First-principles data

compound & space group & method & result & expt. \\
\hline
Ba8V7O22 & C2/m & r2SCAN+U & atomic volume 15.0 Å³ per atom & Ba8V7O22 (R-3m): volume 14.90 Å³/atom (diffraction) \\
V4AlC3 MAX phase & P63/mmc & PBEsol+DMFT at 600 K with a fixed double counting, paramagnetic & DMFT-calculated electronic gap of the paramagnet 0.0 eV; mass enhancement m*/m from DFT+DMFT 1.21; Sommerfeld coefficient γ per formula unit from DMFT 8.2 mJ/(mol K²); largest unscreened (instantaneous) local moment along one axis within DMFT 1.77 μB; largest dynamically screened local magnetic moment along a single axis in the paramagnetic phase (DMFT) 0.11 μB & - \\